Calculated properties

## MnP-type platinum silicide, (001) slab, 5.9 Å film
PET-OMAD-S (machine-learned potential) results
γ_surf: 1.6 J/m²

## Hf₂RuNi [P4/mmm], (110) slab, 8.9 Å film
PBEsol results
average DOS within approximately ±0.2 eV of the Fermi level: 0.803 states/eV per atom

## NbN (niobium mononitride) [I4₁md], Hf_Nb, 1 in 18
rev-vdW-DF2 results
calculated largest eigenvalue gap in the neighborhood of the Fermi level: 0.331 eV
calculated E_LUMO − E_HOMO: 0.000 eV
experiment: undoped NbN (phase not stated): band gap 0 eV (a metal, no gap)

## AgSn2 [Fm-3m], (111) surface, 11.8 Å film
optB86b-vdW results
remark: doubtful
average DOS within approximately ±0.2 eV of the Fermi level: 0.495 states/eV per atom

## SiS₂ (silicon disulfide) [P4₂/nmc], sheet, 3 layers
RPBE+D3 results
CBM effective mass: 0.28 m_0

## Pt₃SSe₅, P_S in a sheet, 1 in 4
LDA results
net spin magnetic moment per cell: 1 μ_B
maximum local spin moment: 0.407 μ_B

## MoAsP [Cm]
optB88-vdW results
average DOS within approximately ±0.4 eV of the Fermi level: 0.329 states/eV per atom

## fcc gold, (111) slab, 4.7 Å film
r2SCAN results
calculated electronic band gap: 0.0 eV
experiment: bulk Au (Fm-3m): band gap 0 eV (a metal, no gap)

## Si2GeSn [P-4m2], neutral Si vacancy, under +2.4% of biaxial strain in the (001) plane, 32-atom cell
LDA results
mean outward relaxation of the nearest neighbours around the defect: -0.225 Å
greatest distance moved by any host atom: 0.363 Å

## TaWS2Se2 [P-6m2], neutral Se vacancy, 24-atom cell
vdW-DF-C09 results
remark: doubtful
average DOS within approximately ±0.4 eV of the Fermi level: 0.324 states/eV per atom

## W₂AlN [P6₃/mmc], (10-10) slab, 9.8 Å film
PET-MAD-S 1.6 (machine-learned potential) results
γ_surf: 2.7 J/m²

## GeBiSbTe₄ [R3m], sheet, 2 layers
rev-vdW-DF2 results
remark: doubtful
VBM depth below vacuum: 4.8 eV

## GeSiO₄ [Cmmm], In_Ge, 1 in 4
PET-OMat-S (machine-learned potential) results
substitution energy E_sub: 3.2 eV

## GaSe (gallium(II) selenide) [P6₃/mmc], (10-10) slab, 13.1 Å film
MS2 results
remark: doubtful: it includes the strain energy of another functional's geometry
γ_surf: 0.4 J/m²

## Ti₄C₃N [R-3m], (11-20) slab, 6.0 Å film
r2SCAN results
average DOS within approximately ±0.2 eV of the Fermi level: 0.443 states/eV per atom

## Mg₃Ru₂ [P4₁32], (001) slab, 5.2 Å film
PBEsol results
average DOS within approximately ±0.2 eV of the Fermi level: 0.568 states/eV per atom

## Ge₂Si [Pm], V_Si× (site 1 of 4), 24-atom cell, Si-rich
SevenNet-l3i5 (machine-learned potential) results
energy of formation: 1.4 eV

## HfPtSi [Pnma], Co_Pt, 1 in 8
BLYP results
remark: doubtful: it includes the strain energy of another functional's geometry
substitution energy E_sub: 0.8 eV

## VFeCoSi [F-43m], Co_Fe×, 32-atom cell
PW91 results
average DOS within approximately ±0.4 eV of the Fermi level: 0.625 states/eV per atom
spin polarization ratio near the Fermi energy: 61.94 %
net spin magnetic moment per cell: 16.49 μ_B
maximum local spin moment: 1.069 μ_B

## MgZn₄O₅ [I-4]
MACE-MPA-0 (machine-learned potential) results
Voigt–Reuss–Hill shear modulus: 42.35 GPa
Young's modulus (Voigt–Reuss–Hill average): 114.3 GPa
single-crystal elastic constant C11: 171.3 GPa
single-crystal elastic constant C12: 96.07 GPa
single-crystal elastic constant C13: 112.1 GPa
single-crystal elastic constant C33: 155.6 GPa

## W₂S₃Se [Pmm2]
PBE+D3(BJ) results
cell length a: 3.185 Å
cell length b: 12.34 Å
c lattice constant: 5.511 Å

## HfPtGe₂ [Pmn2₁], (100) slab, 3.8 Å film
PBEsol results
VBM depth below vacuum: 4.2 eV

## AuAg₃ [P6₃/mmc], (0001) slab, 7.2 Å film
PBE results
mean distance to the closest neighbouring atom: 2.921 Å
vertical distance between the film's topmost and bottommost nuclei: 4.787 Å
minimum nearest-neighbour distance: 2.911 Å

## TiO₂ (titania) [Pnma], (001) slab, 4.5 Å film
AM05 results
electron affinity (EA): 3.9 eV
experiment: TiO2 (phase not stated): electron affinity 4.1 eV (from conduction band minimum versus vacuum)

## HgIn2S4 [Fd-3m]
SCAN results
CBM effective mass: 0.07 m_0

## ReTe₂ (rhenium ditelluride) [Pa-3], Bi_Te, 6.25% Bi
PBE results
average DOS within approximately ±0.4 eV of the Fermi level: 1.066 states/eV per atom

## NaLiNb2O6 [R3], neutral Li vacancy, 40-atom cell, from the pure elements
PET-OMat-S (machine-learned potential) results
energy of formation: 3.9 eV

## ZrSnS₄ [P2/m], sheet, 4 layers
LDA results
WF: 6.6 eV

## Sr2ZrTiO6 [I4/m], (100) surface, 8.4 Å film
PBE results
electron affinity (EA): 3.2 eV

## VCoCuAl [P4mm], (110) slab, 5.9 Å film
PBE results
calculated electronic band gap: 0.0 eV

## Mo2S3Te [P3m1], neutral Mo-on-Te antisite, 24-atom cell
rVV10 results
net spin magnetic moment per cell: 2 μ_B
maximum local spin moment: 1.266 μ_B

## Hf₃GeO₈ [P-43m], Zr_Hf, 16.7% Zr
PBE results
cell length a: 5.081 Å
mean distance between the dopant and its 8 nearest neighbours: 2.236 Å
relative change in mean atomic volume: 0.236 %